When TiNa2Cs2Te4 [P42/mcm] is calculated with r2SCAN meta-GGA, the V/N is 43.2 Å^3/atom. We ran r2SCAN meta-GGA on IrNd2P2 [P63/mmc] and found that its calculated density is 8.09 g cm⁻³, its decomposition energy (negative if stable) is 94 meV atom⁻¹ and its N(EF) is 0.50 per eV per atom. When K5Co2F12 [C2/m] is calculated with r2SCAN+U (remark: the magnetic order is undecided), the net spin moment is 0.16 μ_B/atom. We ran r2SCAN+rVV10 on tetragonal LaOCl [P4/nmm] and found that its V/N is 19.3 Å^3/atom. In experiments on LaOCl (P4/nmm), the volume is 19.47 Å³/atom (293 K, diffraction). We ran r2SCAN+rVV10 on Th2CaSrCs2Cl14 [Cmcm] and found that its ΔEf is -2.62 eV/atom. We ran r2SCAN meta-GGA on Na2(N3)F [C2/m] and found that its ΔEf is -1.06 eV/atom. We ran HSE06 hybrid DFT on SiB4CO6 [F-43m] and found that its theoretical VBM–CBM gap is 5.63 eV. When Lu2MoO4(SeO3)2 [P-1] is calculated with r2SCAN meta-GGA, the ion-clamped dielectric constant (r²SCAN) is 4.00. When MoNaCs2Cl6 double perovskite is calculated with r2SCAN+rVV10, the V/N is 27.7 Å^3/atom. When PbMgF6 [R-3] is calculated with r2SCAN+rVV10, the theoretical VBM–CBM gap is 4.02 eV. When CrSb3O6 [R3c] is calculated with r2SCAN+U, the max. atomic moment is 2.41 μB, the saturation magnetization is 0.00 T and the energy advantage of parallel spin alignment over the best alternative arrangement is -113 meV per magnetic atom. When L12 Ni3Sn [Pm-3m] is calculated with r2SCAN meta-GGA, the V/N is 12.5 Å^3/atom. As measured, it has a volume of 13.03 Å³/atom (diffraction). We ran r2SCAN meta-GGA on HfSrF4 [I4/mcm] and found that its V/N is 16.3 Å^3/atom. We ran HSE06 hybrid DFT on AgBiSn2Se4 [C2/m] and found that its theoretical minimum direct energy gap is 0.49 eV. When AuNiO2 [P63/mmc] is calculated with r2SCAN+rVV10, the theoretical VBM–CBM gap is 0.00 eV. When Bi4O5Se [P-1] is calculated with r2SCAN+rVV10, the calculated density is 9.42 g cm⁻³ and the cohesive energy per atom is 3.91 eV/atom.